Computed values

* SnMoS4 in P-6m2, +0.75% biaxial strain in the (0001) plane: PBE+D3(BJ) lowest Γ-point phonon frequency excluding acoustic modes (imaginary reported as negative) 35.38 cm-1
* hexagonal H2CdO2, uniaxial strain ∥ [0001]: -1.5%: LDA mean atomic volume 9 Å³/atom [measured: unstrained H2CdO2 (Cm): volume 9.85 Å³/atom (diffraction)]
* Al2GaP3 in Imm2: rSCAN calculated band gap 1.9 eV
* cubic Sr2NiWO6 in Fm-3m, -1.6% biaxial strain in the (111) plane: MACE-MPA-0 (machine-learned potential) mean atomic volume 13 Å³/atom [measured: unstrained Sr2NiWO6 (I4/m): volume 12.22 Å³/atom (diffraction)]
* Mg2STe in P3m1: PBEsol (remark: without LO-TO splitting) highest Γ-point phonon frequency 344 cm-1
* Fe6PtNi in P4/mmm, under biaxial strain of -1% in the (001) plane: optB88-vdW electronic density of states near the Fermi level (within about 0.2 eV) 0.978 states/eV per atom, spin polarisation near the Fermi level -57.95 %, maximum local spin moment 2.640 Bohr magnetons
* wurtzite BP: PET-MAD-S 1.6 (machine-learned potential) polycrystalline shear modulus in the Voigt-Reuss-Hill approximation 158.3 GPa, polycrystalline Young's modulus (Hill) 361.5 GPa, C11 400.9 GPa, C12 72.98 GPa, C13 30.89 GPa, C33 444.1 GPa [measured: BP (F-43m): shear modulus 136 GPa, Young's modulus 324 GPa]
* hexagonal Na3Sb in P63/mmc: HSE06 calculated band gap 1.1 eV [measured: band gap 1.1 eV (hexagonal, n-type photocathode)]
* NaAgCl2 in P4/mmm: HSE06@PBE calculated smallest valence-to-conduction band gap at the same k-point 4.805 eV
* ScNbO4 in P-4m2, at a pressure of 6 GPa: GW (G0W0 from PBE) calculated smallest valence-to-conduction band gap at the same k-point 3.384 eV [measured: ScNbO4 (monoclinic wolframite-type, P2/c) at ambient pressure: band gap 4.8 eV (powder, UV-vis diffuse reflectance)]
* Na3SbAs2Br2 in Fmm2: r2SCAN+D3(BJ) (remark: doubtful: it includes the strain energy of another functional's geometry) formation energy -0.8 eV atom⁻¹
* half-Heusler LiZnP: CHGNet 0.3.0 (machine-learned potential) polycrystalline shear modulus in the Voigt-Reuss-Hill approximation 12.84 GPa, polycrystalline Young's modulus (Hill) 35.68 GPa, C11 72.41 GPa, C12 44.64 GPa, C44 12.18 GPa, VRH Poisson's ratio 0.390
* rock-salt PbSe, starting from the R3m structure: LDA formation energy -0.6 eV atom⁻¹ [measured: formation enthalpy -0.516 eV/atom (NaCl type, 298 K)]
* Mg2Ni3O8 in P63mc: PBEsol lowest Γ-point phonon frequency excluding acoustic modes (imaginary reported as negative) 90.35 cm-1
* CoAl3 in Pm-3m, uniaxial strain ∥ [111]: +2.4%: PBEsol electronic density of states near the Fermi level (within about 0.2 eV) 0.384 states/eV per atom, ΔE vs. the undeformed cell 3.743 meV per atom, axial stress under uniaxial loading (tensile positive) 3.671 GPa
* L12 ScAl3 in Pm-3m, cell parameters taken from ScGa3: LDA (remark: doubtful) Fermi-surface average of vF 7.774 10⁵ m/s